With TASK, we obtain for KNa2TlBrCl3 (space group Pm, #6) a computed minimum direct band gap of 5.751 eV. With TM, we obtain for KAg2YCl6 (space group R-3, #148) a ΔEf of -1.6 eV per atom. Calculations on NiLuZn (space group P-62m, #189) with GGA-PBEsol yield a ΔEf of -0.3 eV per atom. Experiment gives LuNiSb (F-43m) at ambient pressure a volume of 20.04 Å³/atom (diffraction). With GGA-PBEsol, we obtain for half-Heusler LuNiSb (external pressure of 4 GPa) an average volume per atom of 19 Å³ per atom. With HSE06+D3(BJ), we obtain for Ti2SSeTe2 (space group Pm) an average volume per atom of 22 Å³ per atom. With GGA-PBEsol, we obtain for Fr3HBr2 (space group P-3m1, #164) a largest normal-mode wavenumber at the simulation cell's Brillouin-zone center of 520.2 cm-1. Calculations on LuInB2O6 (space group R-3, #148) with MACE-MPA-0 (machine-learned potential) yield a G_VRH of 65.46 GPa, a Hill Young's modulus EH of 170.3 GPa, an elastic tensor component C11 of 275.5 GPa, an elastic tensor component C12 of 113.7 GPa, an elastic tensor component C13 of 92.49 GPa and an elastic tensor component C33 of 175.8 GPa. With GGA-PBEsol, we obtain for La2TaNbS8 (space group C2) a Debye temperature from elastic wave velocities of 282.8 K. With GW (G0W0 from r2SCAN), we obtain for Ba2SrSeO6 (space group Fm-3m, #225) (in the unit cell of Ba2CaSeO6) a computed minimum direct band gap of 5.772 eV. Calculations on GaAl3As3Bi (space group Pmm2, #25) with PET-MAD-S 1.6 (machine-learned potential) yield an average volume per atom of 25 Å³ per atom. Calculations on NbPtSi (space group P4/nmm) with r²SCAN yield a density of 11.27 g/cm3, an average nearest-neighbour interatomic distance of 2.514 Å, a cell length a of 3.752 Å, a lattice parameter c of 6.615 Å and an average distance from the Pt site to its 12 nearest neighbors of 2.737 Å. As measured, unstrained Sr3Ti2O7 (I4/mmm) has a volume of 12.92 Å³/atom (diffraction). Calculations on n = 2 Ruddlesden–Popper Sr3Ti2O7 ((001) plane strained biaxially by +0.8%) with r²SCAN yield an average volume per atom of 13 Å³ per atom. Calculations on Ba2SeH2 (space group P-3m1) (at 8 GPa) with r2SCAN+D4 yield an average volume per atom of 23 Å³ per atom. With HSE, we obtain for KLaHgBr6 (space group P312, #149) (external pressure of 1 GPa) a computed VBM–CBM gap of 3.3 eV. Calculations on V2CN (space group P3m1, #156) with r2SCAN+SOC yield a ΔEf of -0.9 eV per atom. Calculations on Nb3MoRu2 (space group Cmmm, #65) ((001) in-plane biaxial strain of +1.5%, no out-of-plane cell relaxation) with PET-MAD-S 1.6 (machine-learned potential) yield a minimum optical phonon frequency ω_min at the Γ point (imaginary modes negative) of 107.5 cm-1.